Within DFT-r2SCAN, gold thallium selenide (AuTlSe2) (I-4m2) ((001) plane strained biaxially by +1%, remaining dimensions unchanged) is found to have a calculated energy gap of 0.0 eV.
Within DFT-r2SCAN, Cd2SO (P4/mmm) ((110) plane strained biaxially by +1%, remaining dimensions unchanged) is found to have a calculated energy gap of 0.6 eV.
Within HSE06@PBE, Ge2N2O (Cmc21) (+2.4% equibiaxial strain in (100)) is found to have a calculated energy gap of 3.6 eV.
Within DFT (LDA), an ultrathin sheet of tin cadmium oxide (SnCdO2) is found to have a calculated energy gap of 1.8 eV.
Bi3SbSe3Te3 (Cm) was studied in DFT-r2SCAN, where its calculated energy gap equals 0.7 eV.
Within DFT-r2SCAN, ordered Sn0.5Ge0.25Si0.25 (Pm) (ε_[001] = -2%, uniaxial) is found to have a calculated energy gap of 0.0 eV.
FeGaO3 (R32) was studied in AM05, where its calculated energy gap equals 0.6 eV. In the lab, FeGaO3 (Pna21) shows a band gap of 2.7 eV (approximate value, photocatalyst powder).
Within PBE0, ordered W0.5Mo0.5S2 (P-6m2) is found to have a calculated energy gap of 2.1 eV. In experiments on W0.5Mo0.5S2 (alloy, P63/mmc), the band gap is 1.4 eV (photoluminescence at ambient conditions).
CoFe intermetallic (P21/m) was studied in optB88-vdW, where its calculated energy gap equals 0.0 eV. In experiments on CoFe (phase not stated), the band gap is 0 eV (metallic, no gap).
γ-BeLi2SiO4 (-1% equibiaxial strain in (001)) was studied in vdW-DF, where its calculated energy gap equals 6.2 eV.
Within PBE0, rock-salt CaS (Fm-3m) (-1.5% equibiaxial strain in (001)) is found to have a calculated energy gap of 4.1 eV. In experiments on unstrained CaS (NaCl structure, Fm-3m), the band gap is 4.43 eV (2 K, indirect, X-Gamma).
Within PW91, Zn5CdS3Se3 (Cm) (+1.5% equibiaxial strain in (100)) is found to have a calculated energy gap of 1.5 eV.
Within DFT-r2SCAN, Ga2Al2NAs3 (Cm) is found to have a calculated energy gap of 0.0 eV.
Within GW (G0W0@PBE), sodium bismuth sulfide (NaBiS2) (R-3m) is found to have a calculated energy gap of 2.1 eV. As measured, NaBiS2 (alloy, Fm-3m) has a band gap of 1.4 eV (nanostructure, optical absorption).
CaTeO4 (Cmcm) was studied in HSE06@PBE, where its calculated energy gap equals 4.2 eV.
ilmenite-type SnCdO3 was studied in rev-vdW-DF2, where its calculated energy gap equals 1.0 eV. Measurements on SnCdO3 (R-3) find a band gap of 3.07 eV (ilmenite).